rSCAN run on PtPd3 (space group P-6m2, No. 187), fixed PtAu3 cell finished: density of states within about 0.2 eV of the Fermi level = 2.398 states/eV per atom, mean Fermi velocity = 2.251 10⁵ m/s
OFR2 run on CuAu-ordered CuAlSe2 (space group P-4m2) finished: calculated smallest direct gap = 1.222 eV; vs expt.: CuAlSe2 (chalcopyrite, I-42d): band gap 2.67 eV
r2SCAN meta-GGA run on In4AlAs5 (space group Imm2, No. 44) finished: lattice constant a = 4.255 Å, lattice constant b = 21.29 Å, lattice constant c = 6.014 Å, density = 5.248 g/cm³, mean distance to the nearest neighbour = 2.568 Å
PET-OMat-S (machine-learned potential) run on CaScNi2As2 (space group P-3m1, No. 164) (remark: without LO-TO splitting) finished: highest zone-center phonon frequency = 261 cm-1
HSE06 hybrid DFT run on Sr2ZnO2Br2 (space group C2/m, No. 12), fixed Sr2ZnO2I2 cell finished: calculated band gap = 4.70 eV
DFT (PBEsol) run on Mn3Co4Ge (space group I4/mmm, No. 139), under biaxial strain of +1.6% in the (100) plane finished: density of states within about 0.2 eV of the Fermi level = 0.594 states/eV per atom, spin polarisation near the Fermi level = 97.89 %, largest spin moment on one atom = 2.923 μB, energy relative to the unstrained cell = 7.414 meV/atom, mean in-plane stress, positive in tension = 6.370 GPa
MACE-MPA-0 (machine-learned potential) run on La2AgCu (space group Amm2) finished: formation energy = -0.20 eV/atom
r2SCAN meta-GGA run on AuAg2Sn (space group I-4m2) finished: density of states within about 0.2 eV of the Fermi level = 0.209 states/eV per atom, mean Fermi velocity = 10.70 10⁵ m/s, Drude plasma energy (mean over directions) = 6.239 eV, Drude plasma energy (in the basal plane) = 6.494 eV, Drude plasma energy (along c) = 5.696 eV, resistivity times mean free path, ρλ (mean over directions) = 15.15 10⁻¹⁶ Ω m²
MACE-MPA-0 (machine-learned potential) run on Pd3Rh (space group Pm-3m, No. 221), fixed Pd3Ag cell finished: lowest optical phonon at the zone centre (negative if imaginary) = 112.0 cm⁻¹
SevenNet-l3i5 (machine-learned potential) run on double perovskite strontium aluminum niobate finished: volume = 12.2 Å³/atom
PET-OMAD-S (machine-learned potential) run on AgPS (space group Pnma, No. 62), under biaxial strain of -1.2% in the (001) plane finished: lowest optical phonon at the zone centre (negative if imaginary) = 33.20 cm⁻¹
rSCAN run on Ti2PdAu (space group Fm-3m) finished: density of states within about 0.2 eV of the Fermi level = 1.576 states/eV per atom, mean Fermi velocity = 2.824 10⁵ m/s
DD-r²SCANH run on BeZn3Te4 (space group P-4m2, No. 115) finished: calculated smallest direct gap = 2.977 eV
HSE06 hybrid DFT run on MgCd3S4 (space group R3m, No. 160), under biaxial strain of -1.5% in the (10-10) plane finished: lattice constant c = 39.77 Å, density = 4.163 g/cm³, mean distance to the nearest neighbour = 2.497 Å, shortest distance from Mg to its first shell of neighbours = 2.431 Å, longest distance from Mg to its first shell of neighbours = 2.489 Å, strain normal to the (10-10) plane = 1.578 %
DD-RSH-CAM run on CdZnGeSe4 (space group I-4, No. 82), -1.2% strain applied along the [100] axis finished: calculated smallest direct gap = 2.137 eV
GFN1-xTB (tight binding) run on SnGe (space group Imm2, No. 44) finished: lowest optical phonon at the zone centre (negative if imaginary) = 25.87 cm⁻¹
HSE06 hybrid DFT run on Cs2Na3LiAsP (space group Pm, No. 6) finished: calculated smallest direct gap = 0.956 eV
r²SCAN+D3(BJ) run on YTeO (space group Cmce) finished: formation energy = -2.51 eV/atom
HSE06 hybrid DFT run on Cd5S3Se2 (space group R-3m, No. 166) (remark: doubtful) finished: calculated band gap = 0.70 eV
r²SCAN+D3(BJ)-ATM run on ZnMg (space group R-3m) finished: density of states within about 0.2 eV of the Fermi level = 0.392 states/eV per atom
r2SCAN meta-GGA run on Ga2Se2Te (space group I41md, No. 109), +1% strain applied along the [001] axis finished: static dielectric constant = 8.8
PET-MAD-S 1.6 (machine-learned potential) run on zinc blende aluminium nitride, +4.5% strain applied along the [001] axis finished: volume = 10.6 Å³/atom; vs expt.: unstrained AlN (P63mc): volume 10.43 Å³/atom (diffraction)
r2SCAN meta-GGA run on gallium(III) antimonide-I finished: lattice constant a = 6.132 Å, density = 5.517 g/cm³, mean distance to the nearest neighbour = 2.655 Å, mean distance from Sb to its 4 nearest neighbours = 2.655 Å; vs expt.: a = 6.095 Å (sphalerite, 298 K), density 5610 kg/m³, or 5.61 g/cm³ (zincblende, 298 K)
M08-SO run on Cd5S2Se2Te (space group Imm2, No. 44) finished: calculated band gap = 2.79 eV
r2SCAN meta-GGA run on TaRuIrRh (space group Pmmm), on the lattice of TaRuIrCo finished: phonon-limited resistivity at 300 K = 7.8 μΩ cm
DFT (PBEsol) run on Al4BP4Sb (space group R3m, No. 160), under an applied pressure of 3 GPa finished: density of states within about 0.2 eV of the Fermi level = 0.134 states/eV per atom
TPSS run on Zn3CdS4 (space group P-43m) finished: energy of mixing from ZnS and CdS in the F-43m structure = 15.74 meV/atom
r²SCAN+D4 run on Cu2Bi2O2SSe (space group P4mm, No. 99), uniaxial strain ∥ [001]: +2.4%, transverse dimensions constant finished: energy relative to the unstrained cell = 2.967 meV/atom, uniaxial stress, positive in tension = 2.579 GPa
DFT (PBEsol) run on YScNb2O8 (space group I-4, No. 82) finished: static dielectric constant = 30.6
DFT (PBEsol) run on MgPb2Sn2S5 (space group R3m) finished: formation energy = -0.67 eV/atom
HSE06 hybrid DFT run on HP-bismuth trioxide, under biaxial strain of -0.8% in the (0001) plane finished: calculated band gap = 2.72 eV; vs expt.: unstrained Bi2O3 (phase not stated): band gap 2.8 eV (300 K, direct)
rev-vdW-DF2 run on MnPb2 (space group I4/mcm, No. 140), fixed MnSn2 cell finished: net magnetic moment = 0.76 μB/atom